Task: estimate the HSE result for K2PtTe2 [Immm].
Answer: calculated band gap 1.52 eV

Q: What does GGA-PBEsol give for La2BC [C2/m]?
A: The calculated band gap is 0.00 eV.

Q: What does r²SCAN give for cubic Hf3MoN6 [Ia-3, cubic]?
A: The calculated band gap is 0.88 eV.

Task: estimate the HSE result for tetragonal Al4O12Sr7Te [P4/mmm, tetragonal].
Answer: calculated band gap 1.34 eV

Task: estimate the HSE result for rhombohedral tricalcium tungstate [R-3, rhombohedral].
Answer: calculated band gap 4.91 eV
As measured, Ca3WO6 (P21/c) has a band gap of 3.6 eV (powder, diffuse reflectance).

Task: estimate the DD-RSH-CAM with spin-orbit coupling result for orthorhombic AsGa2GeP3Zn [Cmc21, orthorhombic].
Answer: calculated band gap 1.81 eV

Q: What does HSE give for RaCu2ThS4 [C2/m]?
A: The calculated band gap is 1.86 eV.

Q: What does HSE give for rhombohedral Ge3P2Se3 [R3m, rhombohedral]?
A: The calculated band gap is 0.78 eV.